[GGA-PBE] ordered GaAs0.8Sb0.2 (space group R3m), (11-20) surface plane, 4.1 Å slab: computed energy gap = 1.35 eV
[GLLB-SC] In2O2ClBr (space group Pmm2): computed energy gap = 3.82 eV
[HSEsol] Mg2SnGeN4 (space group Pc): computed energy gap = 2.79 eV
[GGA-PBEsol] cubic gallium antimonide, (110) surface plane, 13.0 Å slab: computed energy gap = 0.37 eV; vs experiment: bulk GaSb (ZnS type, F-43m): band gap 0.7 eV (298 K)
[GGA-PBEsol] Ag4WO4 (space group I4/mmm): computed energy gap = 0.92 eV
[LDA] SiSSe (space group P3m1), sheet, 1 layer: computed energy gap = 0.60 eV
[HSE] Cs3KNa4Se4 (space group P-43m): computed energy gap = 2.36 eV
[HSE06@PBE] zinc blende cadmium telluride (space group F-43m): computed energy gap = 1.26 eV; vs experiment: band gap 1.5 eV (bulk)
[PBE0] InGaAl2P4 (space group Pm): computed energy gap = 2.99 eV
[LDA] SnGe (space group R-3m), (0001) surface, 7.1 Å film, hydrogen-capped (remark: doubtful: the gap is so narrow that the bands may be crossed or inverted): computed energy gap = 0.08 eV
[PBE0@PBE] InAl2As3 (space group I-4m2), (100) surface, 8.2 Å film: computed energy gap = 2.35 eV
[HSEsol] ordered Ta0.25Nb0.75P (space group Pmm2): computed energy gap = 0.00 eV
[GGA-PBE] Ca2Zr2SO5 (space group Pmn2_1): computed energy gap = 2.72 eV
[r²SCAN+D3(BJ)] CsCl-type CsBr (space group Pm-3m), (110) surface, 12.0 Å film: computed energy gap = 4.78 eV; vs experiment: bulk CsBr (CsCl type, Pm-3m): band gap 7.3 eV (mostly low-temperature values)
[r²SCAN+rVV10] actinium dihydride (space group Fm-3m), (111) surface plane, 16.9 Å slab: computed energy gap = 0.00 eV
[GW (G₀W₀@PBE)] β-silicon carbide: computed energy gap = 2.21 eV; vs experiment: band gap 2.3 eV (β (cubic, 3C))
[r²SCAN+D4] Bi2Sb4Se6Te3 (space group C2/m), 2D form, 2 monolayers: computed energy gap = 0.70 eV
[HSE] shcherbinaite (vanadium(V) oxide): computed energy gap = 3.32 eV; vs experiment: optical gap 2.31 eV (powder, diffuse reflectance)
[r²SCAN] β-molybdenum disilicide (space group P6_222), (0001) surface plane, 11.0 Å slab: computed energy gap = 0.00 eV
[HSE] ordered Hg0.5Zn0.5Te (space group R3m), (11-20) surface plane, 8.9 Å slab: computed energy gap = 1.83 eV
[r²SCANh] Ba2SrTi3O9 (space group P3m1): computed energy gap = 3.55 eV
[GGA-PBE] ordered Sc0.5Al0.5N (space group P4/mmm): computed energy gap = 0.75 eV
[PBE0@PBE] ordered ZnS0.5Te0.5 (space group R3m), (11-20) surface plane, 8.1 Å slab: computed energy gap = 3.52 eV; vs experiment: bulk ZnS0.5Te0.5 (alloy): band gap 2.36 eV
[GGA-PBEsol] rutile hafnia: computed energy gap = 3.89 eV; vs experiment: HfO2 (monoclinic, P21/c): band gap 5.7 eV